Formula; Symmetry; Functional; Computed Eg (direct) [eV]; experiment
CdZnSe2; P-4m2; HSE06@PBE; 1.537; CdZnSe2 (alloy, F-43m): band gap = 2.1 eV (experimental value quoted from Adachi's 2009 compilation)
ordered Sc0.5In0.5N; P4/mmm; PBE; 0.916; -